kyanite (Al$_2$SiO$_5$) (P$\bar{1}$), -3.6% biaxial strain parallel to (100) by r²SCAN (remark: doubtful: two programs disagree under PBEsol) => strain energy 35.71 meV/atom
Fe$_3$RuTi$_4$ (I4/mmm), I4/mmm site ordering, fraction of unlike pairs = 42% by r²SCAN => density of states within about 0.4 eV of the Fermi energy 0.304 states/eV per atom, energy relative to the ordered P4/mmm structure 2.235 meV/atom
PbIrZr (P$\bar{6}$2m) by optB86b-vdW => theoretical band gap 0.00 eV
AuSrO$_2$ (R$\bar{3}$m) by HSE06 => lowest zone-centre optic mode frequency (negative when imaginary) 106.7 1/cm
Ga$_2$STe$_2$ (Imm2), -1.5% biaxial strain parallel to (100) by r²SCAN => atomic volume 28.4 Å³/atom
Pb2ZnSn3S6 (C2/m) by PBEsol => heat of formation -0.48 eV/atom
Zn$_3$Hg$_4$Te$_7$ (R3m), R3m site ordering, fraction of unlike pairs = 43% by Stillinger-Weber (force field) => atomic volume 31.3 Å³/atom
SnHfSe$_4$ (P$\bar{3}$m1), +1% biaxial strain parallel to (0001) by optB88-vdW => strain energy 2.035 meV/atom, ⟨σ$_∥$⟩ (tension positive) 1.211 GPa
Pb3CdBi (#11), constrained to the In3CdBi lattice by PBEsol => nearest-neighbor distance averaged over all atoms 3.160 Å, mean distance between the lead site and the 12 closest atoms 3.345 Å
LiSb$_3$O$_4$Br$_2$ (Amm2), +1% biaxial strain parallel to (100) by r2SCAN+D4+SOC (remark: doubtful: the result may have an error that comes from the set-up or the analysis) => electron band mass 0.59 m_e
Sn2GeS6 (R-3), at 2 GPa by r2SCAN+rVV10 => atomic volume 20.7 Å³/atom
C$_4$H$_6$N$_4$O$_4$ (R$\bar{3}$), pressurized to 2 GPa by r2SCAN+D3(BJ) => atomic volume 8.3 Å³/atom [experiment: C4H6N4O4 (R-3) at ambient pressure: volume 9.41 Å³/atom (293 K, diffraction)]